Simulation summary

We ran HSE06 on TiSn2O6 (#136) and found that its formation enthalpy is -2.15 eV/atom.
We ran r²SCAN+rVV10 on PbMnF8 (C2/m) and found that its calculated VBM–CBM gap is 2.32 eV.
We ran r2SCAN on the (131) facet of Ba5Au6 (#65) and found that its work function Φ is 2.45 eV.
We ran r2SCAN on the (103) facet of CaB2C2 (#140) and found that its γ_surf is 1.50 J/m^2.
We ran r2SCAN on LuInF6 (#31) and found that its formation enthalpy is -3.59 eV/atom.
We ran r²SCAN+rVV10 on La24MnPdCu22Bi32 (#82) (remark: with spin-orbit coupling) and found that its formation energy ΔE_cp relative to the most competing phases is 44 meV per atom.
When Y2Ni2Sn (#71) is calculated with r2SCAN, the shear modulus is 34 GPa and the Young's modulus E is 91 GPa.
We ran r2SCAN on Zr4SnB2N2 (P-6m2) and found that its mass density is 7.16 g cm⁻³, its formation energy ΔE_cp relative to the most competing phases is 87 meV per atom, its energy of cohesion is 6.58 eV/atom and its electronic density of states at the Fermi level N(E_F) is 0.53 per eV per atom.
When Li2Mg3BeIn2Te8 (#1) is calculated with derived from HSE06, and from the study of doping limits (r²SCAN+rVV10, against HSE06's band edges), the width of the Fermi-level window between the doping limits is 0.71 eV.
When CsLa2Ir2Si7 (#63) is calculated with r2SCAN, the surface energy of the most stable facet and termination is 0.04 J/m^2 and the Φ (lowest-energy face, lowest-energy termination) is 1.31 eV.
We ran r2SCAN on PtTi35N36 (#123) and found that its average volume per atom is 9.5 Å³/atom.
When Sc2TeSe (Fd-3m) is calculated with r2SCAN, the bulk modulus B is 76 GPa.
When Co5Pt4 (I4/mmm) is calculated with r2SCAN, the mass density is 15.23 g cm⁻³, the formation energy ΔE_cp relative to the most competing phases is 23 meV per atom, the energy of cohesion is 5.26 eV/atom and the electronic density of states at the Fermi level N(E_F) is 0.78 per eV per atom.
When Mg31Ti8SnN32 (#1) is calculated with r²SCANh, the calculated fundamental gap including spin–orbit effects is 1.87 eV, the mass density is 3.31 g cm⁻³ and the formation energy ΔE_cp relative to the most competing phases is 63 meV per atom.
When Cs3Nb9Sb7 (C2/m) is calculated with r²SCAN+rVV10 (remark: with most of the surface rearranged), the elongation of the equilibrium crystal habit is 1.12, the flatness of the Wulff polyhedron is 6.84, the Wulff area ratio A_{hkl}/A_total for the dominant form is 79 %, the weighted surface energy of the Wulff shape is 0.30 J/m^2, the energy of formation of a 5 nm nanocrystal is -0.254 eV/atom and the sphericity of the Wulff shape is 0.52.
We ran r2SCAN on CsPr3Ru4Ir4Si8 (#123) and found that its shear modulus is 61 GPa and its Young's modulus E is 149 GPa.
We ran r²SCAN+rVV10 on ordered ZnIn0.5Ga0.5AlSnN4 (#7) and found that its calculated VBM–CBM gap is 1.49 eV.
We ran r2SCAN on CoIrZnAl (#216) and found that its formation enthalpy is -0.47 eV/atom.
We ran r2SCAN on AgAl15O24 (R3) (remark: the magnetic order is undecided) and found that its net spin moment is 0.05 μB per atom.
When the (0001) facet of CoZr2PTe2 (#166) (slab: large) is calculated with learned potential, on a structure that it relaxed and DFT didn't, the MLIP adsorption energy of F (MLIP-relaxed structure, no DFT relaxation) is -0.70 eV.
We ran r2SCAN on NaTcO3 (#62) and found that its shear modulus is 96 GPa and its Young's modulus E is 236 GPa.
We ran r2SCAN on the (110) facet of Zr2Ge (#140) and found that its γ_surf is 2.25 J/m^2.
When Hf2Bi (#12) is calculated with r2SCAN, the average volume per atom is 23.5 Å³/atom.
We ran r2SCAN on TaNbSi (#62) and found that its net spin moment is 0.00 μB per atom.
When scandium oxide (#12) is calculated with r²SCAN+rVV10, the average volume per atom is 11.9 Å³/atom. Experiment gives Sc2O3 (Ia-3) a volume of 11.96 Å³/atom (diffraction).
When Ca2FeAlO6 (#14) is calculated with r²SCAN+U, the formation enthalpy is -2.61 eV/atom.
When Ti2IrBe (Fm-3m) is calculated with r2SCAN, the formation enthalpy is -0.51 eV/atom.
When Ba2Gd2W6Si6C3I (#123) is calculated with r2SCAN (remark: the magnetic order is undecided), the net spin moment is 0.68 μB per atom.
We ran r²SCAN+rVV10 on HgIn4As4Se (R3m) and found that its formation enthalpy is -0.34 eV/atom.
When CsSeS (#15) is calculated with r²SCAN+rVV10, the formation enthalpy is -0.81 eV/atom.
We ran r2SCAN on monoclinic perovskite bismuth scandate and found that its mass density is 7.28 g cm⁻³, its formation energy ΔE_cp relative to the most competing phases is 25 meV per atom and its energy of cohesion is 5.51 eV/atom.
We ran r2SCAN on magnesium fluoride (#162) and found that its net spin moment is 0.00 μB per atom.